According to PBEsol, β-Cu2BaS2 (+3% biaxial strain in the (001) plane, other dimensions held) (remark: doubtful) has a strain energy of 13.73 meV per atom and an average in-plane stress (tensile positive) of 4.505 GPa.
At the GW (G0W0@PBE) level, SnSi3 (space group P-4m2) (+1.5% biaxial strain in the (001) plane) shows a theoretical lowest direct band-gap energy E_dir of 0.904 eV.
According to PET-OMAD-S (machine-learned potential), InNaCs2F6 (space group Fm-3m) has a GH of 20.25 GPa, an aggregate Young's modulus Y (VRH) of 51.41 GPa, an elastic constant C11 of 62.25 GPa, an elastic constant C12 of 24.54 GPa, an elastic constant C44 of 21.25 GPa and a Poisson's ratio from the Hill-averaged bulk and shear moduli of 0.269.
According to PET-OMAD-S (machine-learned potential), CsCl-type HgLu (remark: without LO-TO splitting) has a highest optical phonon frequency at Γ of 87 1/cm.
According to PET-OMAD-S (machine-learned potential), AlTa2Ti (space group P4/mmm) has a ΔHf of -0.05 eV atom⁻¹.
According to PBEsol, AlIn2N2P (space group I-4m2) has a volume per atom of 16.2 Å³ per atom.
According to PET-OMAD-S (machine-learned potential), ordered Ga0.5Al0.5N (space group R3m) has a direction-averaged lattice contribution to the thermal conductivity at 300 K of 138.1 W/mK, a phonon thermal conductivity perpendicular to the c-axis at 300 K of 153.6 W/mK, a c-axis lattice thermal conductivity at 300 K of 107.0 W/mK and an average κL at 300 K (isotopically pure) of 149.2 W/mK.
At the PBEsol level, Cu2SrSi2 (space group I4/mmm) shows a ΔHf of -0.40 eV atom⁻¹.
According to RPBE, β-brass (ZnCu) (space group Pm-3m) (at 4 GPa) has a volume per atom of 13.1 Å³ per atom. In experiments on ZnCu (Pm-3m) at ambient pressure, the volume is 12.77 Å³/atom (diffraction).
According to vdW-DF-cx, β-tin Si has a theoretical Eg of 0.00 eV. Measurements on Si (phase not stated) find a band gap of 1.12 eV (298 K, indirect, bulk).
At the LDA level, β′-CdAg (-1.2% uniaxial strain along [111]) shows a ρλ perpendicular to the c-axis of 8.796 10⁻¹⁶ Ω m², a c-axis resistivity–mean free path product of 8.703 10⁻¹⁶ Ω m², a strain energy of 1.690 meV per atom and a uniaxial tensile stress (negative in compression) of -2.477 GPa.
At the PBE0@PBE level, InP (-1% biaxial strain in the (110) plane) shows a theoretical Eg of 2.01 eV. In experiments on unstrained InP (F-43m), the band gap is 1.35 eV (300 K).
At the LDA level, InAl3P4 (space group R3m) shows a theoretical lowest direct band-gap energy E_dir of 1.937 eV.
According to r2SCAN, PbTe (space group P-6m2) (remark: doubtful: it includes the strain energy of another functional's geometry) has a ΔHf of -0.35 eV atom⁻¹. In experiments on PbTe (Fm-3m), the formation enthalpy is -70.7 kJ/mol (298 K).
According to PBEsol, NiAs-type ScTe (space group P6_3/mmc) has an elastic constant C13 of 65.17 GPa, an elastic constant C33 of 111.8 GPa, an elastic constant C44 of 68.44 GPa, a Poisson's ratio from the Hill-averaged bulk and shear moduli of 0.276, a vL (polycrystal) of 4.536 km/s and a shear sound speed (polycrystalline) of 2.522 km/s.
At the r2SCAN level, γ-TiCu (space group P4/nmm) shows a ρλ perpendicular to the c-axis of 9.780 10⁻¹⁶ Ω m² and a c-axis resistivity–mean free path product of 16.00 10⁻¹⁶ Ω m².